| Compound | Symmetry | System | expt. | Theory | Remark | Result |
|---|---|---|---|---|---|---|
| trirutile-type MgBi2O6 | - | Ir substituting for Bi, 1 in 8 | - | PBEsol+SOC | doubtful: the moment doesn't fit the electron count, so bands are partly filled on this k-mesh | M_tot per cell 1.317 μB; largest local magnetic moment (spin contribution) 0.615 μB; maximum absolute site-resolved orbital moment m_orb 0.013 μB |
| ZnInPS | R3m | - | - | DFT-LDA | - | hole conductivity effective mass (directional harmonic mean) 0.167 m0 |
| Cs2ZnF5 | P4/mmm | neutral F vacancy (5-fold site), 32-atom cell, from the pure elements | - | DFT (PBEsol) | - | formation energy E_f 0.48 eV |
| CdHg₂S₃ | Cc | - | - | Stillinger-Weber (force field) | - | elastic Debye temperature θ_D 237.4 K |
| In₇As₄Sb₃ | R3 | phosphorus incorporated on the arsenic sublattice (P_As) (site 2 of 2), on 1 of 8 sublattice sites | - | MS-PBEl | doubtful: it includes the strain energy of another functional's geometry | substitution energy 0.13 eV |
| CoPt3 | Pm-3m | - | ordered moment 1.64 μB (for Co, polarized neutron diffraction) | r2SCAN meta-GGA | - | electronic density of states near the Fermi level (within about 0.4 eV) 0.784 states/eV per atom; spin polarization around the Fermi energy -20.26 %; largest local magnetic moment (spin contribution) 2.219 μB |
| RbK₂Tl₃I₆ | C2/m | - | - | DFT (PBEsol) | doubtful: it relaxed to a cell whose proportions differ from the given one's by over 8% | hole conductivity effective mass (directional harmonic mean) 1.111 m0; G_H 6.20 GPa; aggregate Young's modulus Y (VRH) 16.29 GPa; maximum zone-centre vibrational frequency of the computational cell 104.5 1/cm; enthalpy of mixing ΔH_mix from the R3̄m end members RbTlI₂ and KTlI₂ 0.844 meV per atom; isotropic Poisson ratio (VRH) 0.313 |
| WCoPt₂ | I4/mmm | - | - | PBEsol+DMFT | - | largest local d moment surviving at long times in the paramagnet 0.539 μB; highest instantaneous on-site magnetic moment of the d electrons 1.530 μB; m*/m_band 1.460 |
| La₂AsSe | Pmmn | neutral vacant lanthanum site (Vac_La) (next to 2 As and 4 Se), supercell of 32 atoms | - | EV93 | - | electronic density of states near the Fermi level (within about 0.4 eV) 0.356 states/eV per atom |
| CaLaIrCu(110) surface | Amm2 | 8.6-Å-thick slab | - | HSE06 hybrid DFT | - | electronic density of states near the Fermi level (within about 0.2 eV) 0.442 states/eV per atom |
| VTa₄NbC₆ | P3̄m1 | neutral vanadium-on-tantalum antisite (site 1 of 2), supercell of 48 atoms | - | rev-vdW-DF2 | - | electronic density of states near the Fermi level (within about 0.4 eV) 0.363 states/eV per atom |
| Cd₄OF₆ | P4₂/nmc | sulfur incorporated on the fluorine sublattice (S_F) (site 1 of 2), on 1 of 24 sublattice sites | - | DFT-LDA | - | M_tot per cell 1 μB; largest local magnetic moment (spin contribution) 0.649 μB |
| Pd₉AgBi₂ | P4/mmm | neutral palladium-on-bismuth antisite (Pd_Bi), 24-atom cell, chemical potentials of the pure elements | - | r2SCAN meta-GGA | - | formation energy E_f 1.14 eV |
| Ag2CdSiS4 | Pmn21 | Pt substituting for Cd, 1 in 4 | - | r2SCAN meta-GGA | - | substitution energy 2.55 eV |
| Ag₂HfCl₆ | - | nanosheet | - | BEEF-vdW | - | IP 7.22 eV |
| Sn₃Ge₈Si | P3m1 | arsenic incorporated on the silicon sublattice (As_Si), on 1 of 4 sublattice sites | - | DFT-LDA | doubtful | M_tot per cell 0.490 μB; largest local magnetic moment (spin contribution) 0.079 μB |